Calculated properties

Formula; Symmetry; Case; experimental value; Functional; Remark; Result
trigonal Sc2Ge2S5; P-3m1; -; -; rVV10; -; bulk modulus B 46 GPa
orthorhombic Ta2W2Mo; Fmm2; -2.4% [001] uniaxial strain; -; EAM (force field); -; V/N 16 Å^3/atom
cubic Hf3TiO8; Pm-3m; -; -; PBEsol; -; V/N 10 Å^3/atom
orthorhombic Mo2Se3Te; Imm2; (010) plane strained biaxially by +0.75%; Mo2Se3Te (alloy, P63/mmc): optical gap 1.42 eV (1 layer, photoluminescence peak); PBE+D3(BJ); -; computed smallest direct gap 0.933 eV
TaWTe4; P-6m2; -; -; rev-vdW-DF2; -; "unit cell dimension a 3.604 Å; c lattice constant 13.96 Å; density 9.251 g/cm³; average nearest-neighbor distance 2.770 Å"
trigonal Al5InN6; P-3m1; +5.4% shear, axes [1-100] and [0001]; -; r²SCANh; -; computed smallest direct gap 4.746 eV
AuPd; P4/mmm; on the lattice of AuCu; -; MACE-MPA-0 (machine-learned potential); -; "second-order elastic constant C44 140.4 GPa; Poisson's ratio from the Hill-averaged bulk and shear moduli 0.403; vL (polycrystal) 4.387 km s⁻¹; transverse wave speed cT in a polycrystalline solid 1.767 km s⁻¹; θD from the mean sound velocity 241.0 K"
rhombohedral aluminium oxide (Al2O3); R3m; +1.6% [0001] uniaxial strain; unstrained Al2O3 (hR10, R-3c): band gap 8.7 eV (ceramic, >99% purity); GW (G₀W₀@PBE); -; computed smallest direct gap 6.311 eV
trigonal Hf2ZrSe6; P-31m; -; -; PBE+D3(BJ); -; lowest Γ-point phonon frequency excluding acoustic modes (imaginary reported as negative) 57.72 cm-1
K2MgO2; Immm; -; -; PBE; -; computed bandgap 1.1 eV
ZrTiO4; P-4m2; -; ZrTiO4 (zirconium titanate, Zr/Ti disordered, Pbcn): highest zone-centre phonon 790 cm⁻¹ (powder, Raman spectroscopy); PBEsol; without LO-TO splitting; ω_max(Γ) 675 cm-1
cubic Ba2TiPbO6; Fm-3m; (001) plane strained biaxially by -3.6%; -; optB88-vdW; -; "strain energy per atom 36.44 meV/atom; average in-plane stress (tensile positive) -11.86 GPa"